crystal  space group  system  functional  result  measured
In1 Lu3 S6  R3, rhombohedral  -  WC  calculated Eg^dir 2.076 eV  -
Al4 P3 Sb1  R3m, rhombohedral  -  HSE06 hybrid DFT  calculated Eg^dir 1.372 eV  -
S1 Sb4 Se4 Te1  P2/m, monoclinic  biaxially strained by -1.5% in the (001) plane  HISS  calculated Eg^dir 0.547 eV  -
Au1 Cs3 I2  I4/mmm, tetragonal  lattice parameters set to Rb3AuI2 values  HSE06 hybrid DFT  calculated Eg^dir 3.275 eV  -
Ga1 In2 P3  P3m1, trigonal  -2.25% biaxial (0001) strain at constant perpendicular cell length  PBEsol+D3(BJ)  calculated Eg^dir 0.846 eV  -
Cd1 Pb1 S1 Se1  P3m1, trigonal  lattice parameters set to PbHgSSe values  HSE06 hybrid DFT  calculated Eg^dir 2.119 eV  -
Se1 Te2  R3m, rhombohedral  biaxially strained by +1.2% in the (0001) plane  GW (G₀W₀@HSE06)  calculated Eg^dir 0.935 eV  -
Mg5 S2 Te4 Zn1  P3m1, trigonal  biaxially strained by -1.2% in the (0001) plane  GLLB-SC  calculated Eg^dir 3.205 eV  -
CsHHfF6  P1  -  HSE12  calculated Eg^dir 9.651 eV; polycrystalline shear modulus in the Voigt-Reuss-Hill approximation 3.60 GPa; E_Hill 8.61 GPa; Poisson's ratio νH in the Hill approximation 0.197; longitudinal wave velocity of the polycrystalline aggregate 1.563 km/s; isotropic aggregate VS 0.960 km/s  -
Be1 Te2 Zn1  P-4m2, tetragonal  -  evGW@r2SCAN  calculated Eg^dir 2.968 eV  -
GaPO4  I-4  -  SCAN  calculated Eg^dir 5.628 eV  GaPO4 (P3121): band gap 7.1 eV
Y2ScGaN4  Pmmm  -  HSE06 hybrid DFT  calculated Eg^dir 1.546 eV  -